First-principles data

[r2SCAN+rVV10] beta-CuBr [P63mc]: shear modulus = 11 GPa, Young modulus = 31 GPa
[HSE] rhombohedral LiHF2 [R-3m]: theoretical energy gap = 10.56 eV
[r²SCAN] tetragonal SnSiO4 [I4_1/amd], treated as non-magnetic: density = 5.52 g/cm³, energy of cohesion = 5.51 eV/atom
[r²SCAN] U2W2C3 [C2/m]: density = 14.53 g/cm³, energy relative to competing phases = 129 meV/atom, energy of cohesion = 7.30 eV/atom, density of states at the Fermi level = 0.86 per eV per atom
[GGA-PBE] tetragonal Sc2Ni2Sn [P4/mbm]: mean atomic volume = 17.2 Å³ per atom [lab value: volume = 17.00 Å³/atom (diffraction)]
[HSE] YAs2P3 [P21/m]: theoretical direct gap Eg^dir = 1.17 eV
[r2SCAN+D4] triclinic Pt2Xe3F14 [P1]: mean atomic volume = 18.4 Å³ per atom
[r²SCAN] tetragonal CsCo2S2 [I4/mmm]: density = 5.03 g/cm³, energy relative to competing phases = 46 meV/atom, energy of cohesion = 3.93 eV/atom, density of states at the Fermi level = 0.45 per eV per atom